## Hg2AsI [R3m]
PBE results
average volume per atom: 36.9 Å³ per atom

## Zr2TiN3 [C2/m]
PBEsol results
average volume per atom: 11.0 Å³ per atom

## ordered Ge0.75Si0.25O2 [R-3], -3% biaxial strain in the (10-10) plane
rigid-ion Morse (force field) results
average volume per atom: 8.5 Å³ per atom

## Ga2CS [P3m1], +2% biaxial strain in the (0001) plane
r2SCAN results
average volume per atom: 16.6 Å³ per atom

## Hf4In2CN [P-3m1]
PBEsol results
average volume per atom: 16.8 Å³ per atom

## rock-salt GaP
r2SCAN results
average volume per atom: 16.7 Å³ per atom
lab value: GaP (F-43m): volume = 20.24 Å³/atom (diffraction)

## In2BiSe4 [P4/nnc]
LDA results
average volume per atom: 28.5 Å³ per atom

## Fe3Mn [Pm-3m]
LAK results
remark: doubtful
average volume per atom: 10.5 Å³ per atom